DFT results

F4 H2 Hg1 in C2/m, no. 12, at 6 GPa by optB88-vdW → softest optical mode frequency at q = 0 (negative if unstable) 116.8 cm-1
3R-CuAlO₂ by PET-OMAD-S (machine-learned potential) → Voigt–Reuss–Hill shear modulus 76.60 GPa, E_VRH 201.2 GPa, Poisson's ratio (Voigt–Reuss–Hill average) 0.313, longitudinal wave speed c_L in a polycrystal 7.415 km/s, polycrystalline shear wave velocity 3.865 km/s, θ_D from elastic constants 599.2 K
vacancy-ordered double perovskite Rb₂TeBr₆ in Fm3̄m, no. 225 by DFT (r2SCAN) → volume per atom 35.6 Å³ per atom
Pd1 Rh2 Sb1 in I4/mmm, no. 139 by DFT (PBEsol) → DOS near E_F (about ±0.2 eV) 0.991 states/eV per atom, average band velocity magnitude at E_F 3.158 10⁵ m/s, Voigt–Reuss–Hill shear modulus 58.22 GPa, E_VRH 160.3 GPa, c11 262.7 GPa, c12 184.8 GPa
Cr1 Rh3 in P6₃/mmc, no. 194 by r2SCAN+SOC → magnetization M 0.38 μB per atom
ordered Mg₀.₂₅Cd₀.₅Hg₀.₂₅Se in I4̄2m, no. 121, -2.4% biaxial strain in the (001) plane by PET-MAD-S 1.6 (machine-learned potential) → volume per atom 27.9 Å³ per atom
MoSi2-type Au2Al in I4/mmm, +1.6% uniaxial strain along [110] by r2SCAN+D3(BJ)-ATM → DOS near E_F (about ±0.2 eV) 0.230 states/eV per atom, average band velocity magnitude at E_F 12.17 10⁵ m/s, ΔE vs. the undeformed cell 1.452 meV atom⁻¹, uniaxial stress σ (positive in tension) 1.769 GPa
InAl4SbAs4 in Imm2, +1% biaxial strain in the (001) plane by AM05 → theoretical direct band gap 0.874 eV
Al1 B6 Mg2 in R3̄m, no. 166 by PET-OMAD-S (machine-learned potential) → Voigt–Reuss–Hill shear modulus 127.1 GPa, E_VRH 300.4 GPa, maximum zone-centre vibrational frequency of the computational cell 853.4 cm-1, formation energy referenced to the P6/mmm phases of AlB₂ and MgB₂ -26.59 meV atom⁻¹, Poisson's ratio (Voigt–Reuss–Hill average) 0.181, longitudinal wave speed c_L in a polycrystal 10.68 km/s
Ag1 Au6 Li1 in Cmmm, no. 65 by DFT (r2SCAN) → DOS near E_F (about ±0.2 eV) 0.276 states/eV per atom
Al1 C2 Mo2 V1 in P6₃/mmc, no. 194 by SevenNet-0 (machine-learned potential) → Voigt–Reuss–Hill shear modulus 53.28 GPa, E_VRH 147.2 GPa, c11 275.3 GPa, c12 173.1 GPa, c13 167.0 GPa, c33 299.3 GPa
ordered MgSe₀.₂₅Te₀.₇₅ in R3m, no. 160, -2.4% biaxial strain in the (0001) plane by DFT (r2SCAN) → static dielectric constant 7.1
Al1 Fe2 Ge1 in P4/mmm, no. 123 by DFT (r2SCAN) → magnetization M 0.08 μB per atom
Ba2 Bi1 Nb1 O6 in C2/m, no. 12 by DFT (PBEsol) → softest optical mode frequency at q = 0 (negative if unstable) 61.36 cm-1, average high-frequency dielectric constant 6.061, long-wavelength refractive index n_∞ averaged over polarisation directions 2.462
ordered MnFeIn₀.₅Ga₁.₅ in Fmmm, no. 69 by DFT (PBEsol) (remark: not the ground state) → magnetization M 1.08 μB per atom
Cd3 Se2 Te4 Zn3 in P3m1, no. 156 by hybrid DFT (HSE06) → theoretical direct band gap 0.854 eV
Pb1 S1 Se1 Sn1 in R3m, no. 160, +2.4% biaxial strain in the (0001) plane, other dimensions held by DFT (PBEsol) → ΔE vs. the undeformed cell 11.22 meV atom⁻¹, mean in-plane stress σ_∥ (positive = tensile) 2.743 GPa
ordered In₀.₅Al₀.₅P₀.₅Sb₀.₅ in R3m, no. 160, on the lattice of InGaPSb by hybrid DFT (HSE06) → theoretical bandgap energy 0.22 eV
CsAlH2 in Cmcm by DFT (r2SCAN) → ΔH_f -0.27 eV per atom
O6 Pb1 V2 in C2/m, no. 12 by hybrid DFT (HSE06) → theoretical direct band gap 3.455 eV; vs experimental value: O6 Pb1 V2 (Pnma): band gap 2.6 eV
Sc2AgGa in Fm-3m by WC → theoretical bandgap energy 0.00 eV
Ag3 Al2 Au3 Ga1 Y3 in Imm2, no. 44 by PET-OMat-S (machine-learned potential) → maximum zone-centre vibrational frequency of the computational cell 203.8 cm-1, formation energy referenced to the F4̄3m phases of YAuAgAl and YAuAgGa -5.922 meV atom⁻¹
MgHgTe2 in P-4m2 by Hartree-Fock+SOC → volume per atom 36.6 Å³ per atom
Al1 Ba2 Bi1 O6 in Fm3̄m, no. 225 by DFT (r2SCAN) → theoretical bandgap energy 0.18 eV